Computed values

- yttrium orthotantalate (YTaO4) (P21), +2.4% equibiaxial strain in (001): GLLB-SC direction-averaged hole mass mh (harmonic mean) 3.355 m0
- GeBiSbS4, 2D sheet, biaxially strained in plane by +3.2%: LAK (remark: doubtful) conduction band minimum below the vacuum level 6.3 eV
- CdZnTe2 (P3m1), +1.5% [11-20] uniaxial strain: bond-order (force field) lowest ω_opt(Γ) (< 0 if imaginary) 61.78 cm^-1
- TaNbCN (P3m1), -2.4% biaxial strain in the (10-10) plane: PET-MAD-S 1.6 (machine-learned potential) (remark: without LO-TO splitting) highest optical phonon frequency at Γ 710 cm^-1
- Mn2AuZn (P4/mmm), +1.12% shear strain between [001] and [110]: PBEsol magnetic moment 0.0 μB/atom
- HfTi3N4 (P4/mmm), +1% biaxial strain in the (001) plane, other dimensions held: PBE density of states within about 0.2 eV of the Fermi energy 0.436 states/eV per atom, E(ε) − E(0) 4.029 meV per atom, average in-plane stress (tensile positive) 6.472 GPa
- ZnSnO2 (P4mm), at p = 4 GPa: PBE+D3(BJ) average volume per atom 15 Å^3/atom
- 6H-SiC (P63mc), +1% biaxial strain in the (0001) plane: HSE06@PBE computed min. direct gap 4.172 eV; vs experiment: unstrained SiC (3C, F-43m): smallest direct gap 6.0 eV (298 K)
- CaSrPt2O6 (P-6m2): MACE-MPA-0 (machine-learned potential) lowest ω_opt(Γ) (< 0 if imaginary) -178.4 cm^-1
- BaNi5As3 (Cmcm): PBE average volume per atom 16 Å^3/atom
- WC-type tantalum monocarbide: r2SCAN average volume per atom 12 Å^3/atom; vs experiment: TaC (Fm-3m): volume 11.04 Å³/atom (diffraction)
- ScBi2SbTe6 (R3m), +1.2% equibiaxial strain in (0001): PBE+D3(BJ) average volume per atom 32 Å^3/atom
- Ga2Si2O7 (Fd-3m), at p = 6 GPa: PBEsol average volume per atom 8 Å^3/atom
- trigonal trimagnesium dibismuthide: PBEsol+SOC Voigt–Reuss–Hill shear modulus 13.56 GPa, VRH Young's modulus 36.29 GPa, elastic stiffness coefficient c11 55.29 GPa, elastic stiffness coefficient c12 35.94 GPa, elastic stiffness coefficient c13 23.35 GPa, elastic stiffness coefficient c33 61.33 GPa; vs experiment: shear modulus 13.4 GPa (resonant ultrasound spectroscopy), Young's modulus 36 GPa (by resonant ultrasound spectroscopy)
- TaW2MoS8 (Pmm2): GFN1-xTB (tight binding) average volume per atom 17 Å^3/atom
- AlNbO4 (P-4m2), at 20 GPa: PBE (remark: doubtful) effective mass of electrons 0.75 m0
- HfWN2 (P-6), +0.75% equibiaxial strain in (0001): r2SCAN lattice strain Δd/d0 of the (0001) planes -0.352 %
- TiGePTe2, sheet, +2% biaxial strain in its plane: PBEsol nearest-neighbor distance averaged over all atoms 2.660 angstrom, separation of the outermost nuclei along the surface normal 6.729 angstrom, distance from germanium to the closest atom in its first coordination shell 2.728 angstrom, d_max from Ge to its first coordination shell 2.797 angstrom
- GaAl2 (P-3m1): PBEsol (remark: without LO-TO splitting) highest optical phonon frequency at Γ 270 cm^-1
- SnGeSTe (R3m), -2.4% equibiaxial strain in (0001): PBEsol (remark: without LO-TO splitting) highest optical phonon frequency at Γ 205 cm^-1
- GaAlP2 (P-4m2): PBEsol density ρ 3.245 g/cm^3, nearest-neighbor distance averaged over all atoms 2.362 angstrom, lattice constant a 3.860 angstrom, lattice constant c 5.451 angstrom, average P-site bond length (4 nearest neighbors) 2.362 angstrom
- zincblende indium(III) phosphide, -0.5% equibiaxial strain in (001): PBEsol+D3(BJ) lowest ω_opt(Γ) (< 0 if imaginary) 312.0 cm^-1
- MnSiN2 (Pna21): PBEsol average volume per atom 10 Å^3/atom; vs experiment: volume 10.89 Å³/atom (diffraction)
- silicon dioxide (SiO2) (C2221), -1% equibiaxial strain in (001): r2SCAN E(ε) − E(0) 0.929 meV per atom, average in-plane stress (tensile positive) -0.648 GPa